DFT results

compound & space group & case & functional & remark & result & observed \\
\hline
LaAlO3 & Imma, No. 74 & - & MACE-MPA-0+D3(BJ) (machine-learned potential) & - & E − E(Pm-3m) -5.35 meV per atom & - \\
Hf2Ge & I4/mcm & +3% biaxial strain in the (100) plane & DFT-r2SCAN & - & lattice parameter c 5.427 Å; density 11.95 g/cm^3; mean distance to the closest neighbouring atom 2.794 Å; minimum distance from Ge to its nearest neighbors 2.713 Å; distance from Ge to its farthest first-shell neighbor 2.869 Å; out-of-plane strain normal to (100) -1.735 % & unstrained Hf2Ge (I4/mcm): a = 6.596, c = 5.291 Å (polycrystal, X-ray powder diffraction) \\
Ag3Sb & Pmmn, No. 59 & (010) in-plane biaxial strain of +2% & DFT-PBE & - & lattice parameter a 4.999 Å; lattice constant b 5.910 Å; lattice parameter c 5.494 Å; density 9.113 g/cm^3; mean distance to the closest neighbouring atom 2.946 Å; minimum distance from Sb to its nearest neighbors 2.956 Å & Ag3Sb (Pmmn): a = 4.85, b = 5.99, c = 5.24 Å (diffraction, on the paper's own axes); unstrained Ag3Sb (dyscrasite): density = 9.74 g/cm³ (natural mineral) \\
CrPtO2 & C2/m, No. 12 & under biaxial strain of +2% in the (010) plane, other dimensions fixed & DFT-PBEsol & - & net spin moment 0.00 μB/atom & - \\
Ti5V2C2N5 & R3m, No. 160 & - & PET-OMAD-S (machine-learned potential) & without LO-TO splitting & ω_max(Γ) 701 cm⁻¹ & - \\
HfFe6Ge6 & P6/mmm, No. 191 & - & DFT-PBE & - & lattice parameter a 5.055 Å; lattice parameter c 8.082 Å & a = 5.025, c = 8.015 Å (diffraction) \\
Cd6SnSe7 & I4/mmm & on the lattice of Pb6SnSe7 & rev-vdW-DF2 & - & calculated E_gap 0.00 eV & - \\
wurtzite MgO & - & - & SevenNet-l3i5 (machine-learned potential) & - & energy relative to the rock-salt phase 76.28 meV per atom & - \\
Mn2PtNi & Pmmm, No. 47 & - & PW91 & doubtful & average DOS within approximately ±0.2 eV of the Fermi level 1.315 states/eV per atom; mean carrier speed at the Fermi energy 2.168 10⁵ m/s & - \\
SiSe2 & - & sheet & DFT-r2SCAN & - & electron affinity (EA) 5.16 eV & - \\
ordered Al0.5Ga0.5As & F-43m, No. 216 & - & DFT-r2SCAN & doubtful: it includes the strain energy of another functional's geometry & total energy with respect to the P-4m2-ordered phase -0.922 meV per atom & - \\
ordered ReTe1.5S0.5 & - & sheet & PBE+SOC & doubtful & E_vac − E_F 4.18 eV & - \\
Au4Al5Sn3 & P-42m, No. 111 & - & r2SCAN+SOC & - & average DOS within approximately ±0.4 eV of the Fermi level 0.283 states/eV per atom & - \\
triclinic BiNiO3 & - & - & PBE+U & - & net spin moment 0.00 μB/atom & - \\
TiMoAlC & P-3m1, No. 164 & - & PET-OMat-S (machine-learned potential) & - & cell volume per atom 13.7 Å3/atom & - \\
hexagonal CdSe & - & - & DFT-PBEsol & - & elastic stiffness c33 82.36 GPa; elastic stiffness c44 12.77 GPa; Poisson's ratio (Hill) 0.370; longitudinal wave velocity of the polycrystalline aggregate 3.574 km s⁻¹; transverse sound velocity v_t of the polycrystalline aggregate 1.624 km s⁻¹; Debye temperature derived from elastic moduli 179.0 K & C33 = 83.6 GPa (hexagonal, single crystal, constant electric field), C44 = 13.17 GPa (single crystal, 298 K), Poisson's ratio = 0.38 (polycrystal, 295 K, from pulse-echo speeds of sound), longitudinal speed of sound = 3.63 km/s, transverse speed of sound = 1.622 km/s (polycrystal, 295 K, ultrasonic pulse-echo), Debye temperature = 181 K \\
ScAlGa6O12 & P1 & -0.75% biaxial strain in the (001) plane & DFT-PBE & - & lattice parameter a 6.163 Å; lattice constant b 6.339 Å; lattice parameter c 6.729 Å; density 5.154 g/cm^3; mean distance to the closest neighbouring atom 1.877 Å; minimum distance from Ga to its nearest neighbors 1.857 Å & - \\
ordered Ga0.25Al0.75P0.25Sb0.5As0.25 & Pm, No. 6 & - & DFT (LDA) & - & cell volume per atom 24.4 Å3/atom & - \\
CuGeO2 & P4/nmm & at 7.5 GPa & DFT (LDA) & - & average DOS within approximately ±0.2 eV of the Fermi level 0.390 states/eV per atom & - \\
MnFe5 & P-3m1, No. 164 & (0001) in-plane biaxial strain of -0.75% & DFT-r2SCAN & - & average DOS within approximately ±0.2 eV of the Fermi level 0.484 states/eV per atom; electron spin polarization in an energy window around E_F 18.86 %; largest on-site spin moment 2.403 μ_B & - \\
ordered Sc0.5Ga0.5N & R-3m, No. 166 & - & DFT-PBEsol & - & lattice parameter a 3.105 Å; lattice parameter c 14.75 Å; density 5.771 g/cm^3; mean distance to the closest neighbouring atom 2.161 Å & - \\
ordered Mg0.5Zn0.5O & Cm, No. 8 & (100) in-plane biaxial strain of -1% & rigid-ion Morse (force field) & - & cell volume per atom 11.8 Å3/atom & - \\
PbSiGe2 & R3m, No. 160 & - & DFT (LDA) & - & lowest optical-branch frequency at the BZ center (negative for an imaginary mode) 50.14 cm⁻¹ & - \\
CrNbS2Se2 & P2/m & -1.2% uniaxial strain along [010] & vdW-DF2 & - & net spin moment 0.43 μB/atom & - \\